Within DFT-r2SCAN, CeCoCu (space group Pnma) is found to have an average volume per atom of 17.1 Å³/atom. MnCuGe (space group No. 216) was studied in DFT-r2SCAN, where its average volume per atom equals 16.3 Å³/atom. CsNa<sub>4</sub>Au (space group No. 140) was studied in DFT-r2SCAN, where its average volume per atom equals 43.4 Å³/atom. Within DFT-r2SCAN, TcMnAs (space group No. 189) is found to have an average volume per atom of 14.8 Å³/atom. Within DFT-r2SCAN, AcAu2 (space group C2/m) (no spin) is found to have an average volume per atom of 27.0 Å³/atom. TiTaTc (space group P4mm) was studied in DFT-r2SCAN, where its average volume per atom equals 16.0 Å³/atom. Within r2SCAN+rVV10, K3Au4Te8 (space group P4/m) is found to have an average volume per atom of 33.2 Å³/atom. Within DFT-PBE, titanium disulphide (space group No. 62) is found to have an average volume per atom of 17.9 Å³/atom. Measurements on TiS2 (C2/m) find a volume of 39.12 Å³/atom (diffraction). Within DFT-r2SCAN, distrontium copper trioxide (space group No. 71) is found to have an average volume per atom of 14.5 Å³/atom. As measured, Sr2CuO3 (Immm) has a volume of 14.54 Å³/atom (diffraction). Sm<sub>2</sub>Mg<sub>3</sub>Cd (space group No. 164) was studied in DFT-r2SCAN, where its average volume per atom equals 25.9 Å³/atom. Within DFT-r2SCAN, CuSiAsSe (space group No. 31) is found to have an average volume per atom of 20.6 Å³/atom. Within DFT-r2SCAN, Fe<sub>4</sub>Co<sub>3</sub> (space group No. 166) is found to have an average volume per atom of 11.4 Å³/atom. Within DFT-PBE, BaCa<sub>2</sub>FeTe<sub>4</sub>Br (space group No. 140) is found to have an average volume per atom of 31.5 Å³/atom. Within r2SCAN+U, Li<sub>2</sub>FeO<sub>3</sub> (space group No. 36) is found to have an average volume per atom of 10.5 Å³/atom. LiPb<sub>2</sub>NbO<sub>5</sub> (space group No. 25) was studied in vdW-DF-cx, where its average volume per atom equals 14.9 Å³/atom. PbSbO<sub>2</sub>I (space group No. 107) (spin-restricted) was studied in vdW-DF-cx, where its average volume per atom equals 21.0 Å³/atom.